compound; symmetry; case; theory; calculated band gap [eV]; lab value
Ca1 O6 Pb1 Zr2; I-42m; -; revTPSS; 3.35; -
LaGa6; Pm-3m; -; WC; 0.00; -
Ga2 O6 Sc1 Y1; R32; at a pressure of 4.5 GPa; DFT-PBEsol; 3.97; -
Hf1 S2; -; two-dimensional structure, uniaxially strained by +4% along a shortest lattice vector; DFT-PBE; 1.38; -
Mg2 N4 Si1 Sn1; C2; +3.6% (001) biaxial strain, out-of-plane dimension fixed; PBE0@PBE; 3.54; -
GaAlAs2; P3m1; +4.5% biaxial strain in the (0001) plane, other dimensions held; HSE06@PBE; 0.86; -
Hg1 Mn1 Se1 Te1; P3m1; -; DFT-PBE; 0.00; -
corundum (Al2O3); -; -; HSE06@PBE; 7.98; band gap 8.8 eV (α, 300 K)
Ag3 Au7 Bi3 Sn2; P3m1; at a pressure of 6 GPa; LDA (VWN); 0.00; -
Pt1 S4 Zr1; P2/m; -; DFT (LDA); 0.48; -
Cd3HgS4; P3m1; on the lattice of Cd3HgSe4; B3PW91; 1.44; -
Au2BiAlO4; P-3m1; -; vdW-DF-cx; 0.45; -
Pb2 S6 Sn1 Ti1; Amm2; at a pressure of 4 GPa; DFT-HSE06; 0.16; -
ordered AlP0.5As0.5; R3m; -; DFT-PBEsol; 1.22; -
CSi5; I-4m2; +1.5% shear strain between [100] and [001]; DFT-PBEsol; 0.00; -
Cd3BN3; P4/mmm; -; HSEsol; 0.00; -
Br1 Cs3 I2; C2/m; at a pressure of 6 GPa; PBE+D3(BJ); 3.85; -
β-tridymite SiO2; -; [1-100]–[11-20] shear strain: +1.5%; revPBE+D3(BJ); 6.33; unstrained SiO2 (amorphous, fused silica): band gap 8.9 eV
ZnP4; P41212; +1.2% uniaxial strain along [100]; PBE0@PBE; 1.97; -
Cu1 Hg3 S4; Pmm2; +2% (010) biaxial strain, out-of-plane dimension fixed; DFT-PBE; 0.00; -
ordered Mg0.25Zn0.75O; Pm; -; GW (G0W0 from PBE); 2.42; Mg0.25Zn0.75O (alloy, wurtzite, P63mc): band gap 3.8 eV (film, 300 K, optical absorption)
Ba1 Cd1 O3 Sr1; Imm2; -; revTPSS; 0.72; -
Ag2 Cu1 Li1 Lu4 S8; Cm; -0.75% (001) biaxial strain; DFT-PBEsol; 1.78; -
ordered Cd0.8Hg0.2S; Imm2; +2% (001) biaxial strain; DFT (LDA); 0.42; -
alpha-CsPbCl3; -; at a pressure of 2 GPa; HSE06@PBE; 2.39; -
MgCd2HgTe4; Pm; -; HSE06@PBE; 1.40; -
CSi3; P3m1; -0.5% uniaxial strain along [0001]; DFT-PBE; 0.00; -
ordered Mg0.25Zn0.75Te; P3m1; -; optB88-vdW; 1.08; Mg0.25Zn0.75Te (alloy, F-43m): band gap 2.4 eV (UV-vis-NIR transmittance)
Hf1 Se8 Sn2 Zr1; -; two-dimensional structure, uniaxial strain of +2.4% parallel to the shortest primitive vector, no Poisson relaxation; DFT-HSE06; 0.33; -
A15 V3Si; Pm-3n; -2% (001) biaxial strain; DFT-PBEsol; 0.00; unstrained V3Si (Pm-3n): band gap 0 eV (a metal, no gap)
TiPtSi; F-43m; -; PBE0; 2.38; -
ordered Ge0.5Sn0.5O2; P21; -; DFT-PBE; 2.37; -